Calculated properties

SnS, free-standing 2D crystal, biaxial in-plane strain ε = +3% by LDA (remark: without LO-TO splitting) => highest Γ-point phonon frequency 307 1/cm
K2WO4 (C2/m), +1.6% biaxial strain in the (001) plane, other dimensions held by PBEsol (remark: without LO-TO splitting) => highest Γ-point phonon frequency 920 1/cm; vs observed: unstrained K2WO4 (C2/m): highest zone-centre phonon = 927 cm⁻¹ (powder, Raman spectroscopy)